Calculated properties

BaSrHf₂O₆ (space group Imm2) by DFT-r2SCAN => atomic volume 14.2 Å³/atom
In2SbSe (space group P4/mmm) by DFT-PBEsol => atomic volume 25.9 Å³/atom
Sc₂Cu₃Zn (space group P-3m1) by DFT-HSE06 (remark: without LO-TO splitting) => maximum zone-center phonon frequency (no LO-TO splitting) 244 cm^-1
HfSnSe₂Te₂ (space group C2/m), -1% (100) biaxial strain by r²SCAN+D3(BJ) (remark: doubtful: it relaxed to a cell whose proportions differ from the given one's by over 8%; without LO-TO splitting) => maximum zone-center phonon frequency (no LO-TO splitting) 208 cm^-1
B2 IrAl (space group Pm-3m), uniaxial [001] strain of -2.25%, laterally clamped by DFT-PBEsol => electronic density of states near the Fermi level (within about 0.2 eV) 0.325 states/eV per atom, average v_F 3.249 10⁵ m/s, strain energy per atom 8.870 meV per atom, uniaxial stress (tension positive) -9.793 GPa
MgLa₂SnO₆ (space group R-3), +1.6% strain applied along the [0001] axis by DFT-r2SCAN (remark: without LO-TO splitting) => maximum zone-center phonon frequency (no LO-TO splitting) 676 cm^-1 [observed: unstrained MgLa2SnO6 (P21/c): highest zone-centre phonon = 668.6 cm⁻¹ (powder, Raman)]
Ti₅MoCo₄ (space group P4/mmm), -0.75% (110) biaxial strain by DFT-r2SCAN => electronic density of states near the Fermi level (within about 0.2 eV) 0.959 states/eV per atom, strain energy per atom 1.198 meV per atom, average of the two in-plane principal stresses (tension taken as positive) -2.095 GPa
NbAgCo3Ni (space group R3m), +1.5% biaxial strain in the (0001) plane, other dimensions held by CHGNet 0.3.0 (machine-learned potential) => strain energy per atom 7.783 meV per atom, average of the two in-plane principal stresses (tension taken as positive) 6.119 GPa
Pb5SSeTe3 (space group R3m) by DFT-HSE06 (remark: without LO-TO splitting) => maximum zone-center phonon frequency (no LO-TO splitting) 216 cm^-1
La2SSeH2 (space group P-3m1), on the lattice of Y2SSeH2 by SCAN => calculated bandgap energy 2.51 eV
ordered YTe₀.₅S₀.₅ (space group R3m) by DFT-PBEsol => lowest optical phonon frequency at Γ (imaginary shown as negative) 127.8 cm^-1
TiTaRuAl₃ (space group Amm2) by vdW-DF3-opt1 => calculated bandgap energy 0.00 eV